{"compound": "NbTi3Si4", "space_group": "Pmmm, #47", "method": "revTPSS", "near-Fermi-level density of states (DOS, window half-width ≈ 0.2 eV) [states/eV per atom]": 0.575}
{"compound": "Co2Ni3Cu2", "space_group": "Cm, #8", "method": "EAM (force field)", "lowest optical phonon frequency at Γ (imaginary shown as negative) [1/cm]": 119.8}
{"compound": "Ba2YPaO6", "space_group": "Fm-3m", "system": "at 2.5 GPa", "method": "DFT (PBEsol)", "remark": "doubtful", "me* [m_0]": 7.69}
{"compound": "zincblende indium nitride", "method": "DFT (r2SCAN)", "V/N [A^3/atom]": 15.7, "expt.": "InN (P63mc): volume = 15.39 Å³/atom (diffraction)"}
{"compound": "TaNb2VO10", "space_group": "Pm", "system": "-1.5% biaxial strain in the (001) plane", "method": "DFT (PBEsol)", "longest V bond length in the first coordination shell [Å]": 2.054, "out-of-plane strain normal to (001) [%]": 1.296}
{"compound": "HfTaFe4", "space_group": "P-3m1, #164", "method": "DFT (PBE)", "V/N [A^3/atom]": 13.6}
{"compound": "Cr2Nb4Si5", "space_group": "Ibam, #72", "method": "DFT (PBE)", "magnetic moment per atom [μB/atom]": 0.06}
{"compound": "CFTSe", "space_group": "Fmm2, #42", "system": "-1.6% isotropic strain within the (100) plane", "method": "DFT (PBEsol)", "computed VBM–CBM gap [eV]": 0.00, "expt.": "Cu2FeSnSe4 (stannite, I-42m): band gap = 1.1 eV (sputtered and selenized film)"}
{"compound": "Hf2TiN3", "space_group": "C2/m, #12", "system": "ordered C2/m structure", "method": "DFT (r2SCAN)", "near-Fermi-level density of states (DOS, window half-width ≈ 0.4 eV) [states/eV per atom]": 0.357}
{"compound": "baddeleyite-type TiO2", "space_group": "P21/c", "system": "at 8 GPa", "method": "DFT (PBEsol)", "longest Ti bond length in the first coordination shell [Å]": 2.105, "relative change in volume ΔV/V0 [%]": -3.823}
{"compound": "VNCl", "space_group": "Cmmm", "system": "at 6 GPa", "method": "DFT (PBE)", "longest N bond length in the first coordination shell [Å]": 1.951, "relative change in volume ΔV/V0 [%]": -4.496}
{"compound": "Sn2GeSiO8", "space_group": "Pmmm", "system": "+2% biaxial strain in the (100) plane", "method": "DFT (PBE)", "V/N [A^3/atom]": 11.1}